DFT results

PW91 gives TiWCN [R3m] a density of electronic states g(E) within roughly 0.2 eV on either side of the Fermi level of 0.343 states/eV per atom and a ⟨vF⟩ of 6.047 10⁵ m/s.
DFT-PBE gives Sr₃Hf₃Al₂C₂ [P4̄m2] a density of electronic states g(E) within roughly 0.2 eV on either side of the Fermi level of 0.389 states/eV per atom.
MACE-MPA-0 (machine-learned potential) gives Zn2SSe [R3m] a volume of 22.0 Å³/atom.
DFT-r2SCAN gives SnWS₅ [C2] (+4.5% shear strain between [010] and [100]) (remark: doubtful: the cells may differ in a second way, such as a distortion that only some of them made, so their differences needn't come from the stated change) a me* of 0.70 mₑ.
MACE-MPA-0 (machine-learned potential) gives Y₂NiO₄ [I4/mmm] a C44 of 23.28 GPa, a VRH Poisson's ratio of 0.325, an isotropic aggregate VP of 6.146 km s⁻¹, an aggregate shear-wave velocity VS of 3.133 km s⁻¹ and a Debye temperature from elastic constants of 446.2 K.
PET-OMAD-S (machine-learned potential) gives Si₆C₅Ge [Cm] (-4.5% biaxial strain in the (010) plane) an energy relative to the unstrained structure of 68.28 meV per atom and an average in-plane stress (tensile positive) of -21.11 GPa.
DFT-PBEsol predicts that Fe₂NiB [I4̄] (+1.5% biaxial strain in the (001) plane, other dimensions held) has a nearest-neighbor distance averaged over all atoms of 2.115 Å, a shortest bond length from Ni to its first coordination sphere of 2.088 Å and a maximum first-shell Ni–neighbour separation r_max of 2.678 Å.
DFT-PBE gives ordered Hf₀.₅Zr₀.₅ [P6̄m2] a volume of 22.9 Å³/atom.
DFT-PBE predicts that Ag2Cu3AuSn2 [Pm] (+1% biaxial strain in the (001) plane, other dimensions held) has a density of electronic states g(E) within roughly 0.2 eV on either side of the Fermi level of 0.294 states/eV per atom, an energy relative to the unstrained structure of 2.459 meV per atom and an average in-plane stress (tensile positive) of 2.185 GPa.
DFT-PBEsol gives Na2TaNbO6 [P4/mmm] (+2.25% shear strain between [001] and [100]) (remark: doubtful) a me* of 0.40 mₑ.
DFT-PBEsol predicts that LaYO₃ (lanthanum yttrium oxide) [P3m1] (on the lattice of LaScO3) has a nearest-neighbor distance averaged over all atoms of 2.267 Å and an average Y-site bond length (4 nearest neighbors) of 2.179 Å.
DFT-r2SCAN predicts that an atomically thin sheet of Ga₂SeTe₂ has a density of electronic states g(E) within roughly 0.2 eV on either side of the Fermi level of 0.334 states/eV per atom.
PET-MAD-S 1.6 (machine-learned potential) predicts that NbAsF [Cmmm] has a formation enthalpy of -1.25 eV atom⁻¹.
DFT-PBEsol predicts that ordered GeHf₀.₅Ti₀.₅O₃ [P4/mmm] has a volume of 12.4 Å³/atom.
DFT-PBE predicts that Ba3Zr2SnO9 [P4/mmm] (remark: doubtful) has a hole effective mass mh* harmonically averaged over directions of 1.226 mₑ.
SevenNet-0 (machine-learned potential) predicts that ordered NiSi₀.₂₅Ge₀.₇₅ [Pm] (+1.5% uniaxial strain along [100], other dimensions held) has an energy relative to the unstrained structure of 1.797 meV per atom and a uniaxial stress (+ tensile, − compressive) of 2.853 GPa.
r2SCAN+D3(BJ) predicts that antifluorite lithium sulphide [Fm3̄m] (remark: without LO-TO splitting) has a top zone-centre optical mode of 396 cm-1. In experiments on Li2S (Fm-3m), the highest zone-centre phonon is 373 cm⁻¹ (powder, Raman spectroscopy).
GW (G₀W₀@PBE) predicts that cubic aluminum antimonide (-1% uniaxial strain along [111]) has a calculated smallest valence-to-conduction band gap at the same k-point of 1.948 eV. Measurements on unstrained AlSb (F-43m) find a smallest direct gap of 2.22 eV (300 K, optical).
DFT-PBE predicts that galena (PbS) [Fm-3m] (+1.5% biaxial strain in the (001) plane) has a volume of 27.7 Å³/atom. Measurements on unstrained PbS (Fm-3m) find a volume of 25.91 Å³/atom (150 K, diffraction).
PBE0 predicts that ZnGa2S4 [Ama2] (remark: doubtful: it includes the strain energy of another functional's geometry) has a total energy with respect to the I4̄-ordered phase of 21.09 meV per atom.
PET-OMAD-S (machine-learned potential) gives PbNb₂O₆ (lead metaniobate) [R3] (+0.5% biaxial strain in the (0001) plane) an energy relative to the unstrained structure of 0.437 meV per atom and an average in-plane stress (tensile positive) of 0.978 GPa.
DFT-PBE predicts that GaAlBN₃ [P3m1] (at 3 GPa) has a me* of 0.38 mₑ.
DFT-r2SCAN predicts that Ag₂Cd [I4/mmm] (+0.75% biaxial strain in the (001) plane) has a calculated band gap of 0.00 eV.
MACE-MPA-0 (machine-learned potential) gives ordered Hf₀.₅Zr₀.₅MoO₄ [C222] a bulk modulus B of 160 GPa.
PW91 predicts that Sc2GaAlO6 [R3] has a calculated band gap of 4.50 eV.
DFT-r2SCAN gives rutile GeO2 [P42/mnm] a hole effective mass mh* harmonically averaged over directions of 1.293 mₑ.
HSE06@PBE predicts that Hf₃N₂O₃ [Cmcm] (+2.25% uniaxial strain along [001]) has a calculated band gap of 4.66 eV.
DFT-r2SCAN predicts that Ga5Al3N8 [P3m1] has a cell length a of 3.153 Å, a c lattice constant of 20.46 Å, a ρ of 5.104 g/cc and a nearest-neighbor distance averaged over all atoms of 1.914 Å.
DFT-r2SCAN predicts that TeMoO6 [P4/mbm] (remark: doubtful) has a me* of 0.21 mₑ.
DFT-PBE gives Al₆P₅N [P31m] a me* of 0.38 mₑ.
RPBE predicts that ordered In₀.₅Al₀.₅Bi [Pmmm] has a density of electronic states g(E) within roughly 0.2 eV on either side of the Fermi level of 0.452 states/eV per atom and a ⟨vF⟩ of 9.619 10⁵ m/s.
SevenNet-0 (machine-learned potential) predicts that NiCo2TiAl2 [P-4m2] has a C44 of 77.45 GPa.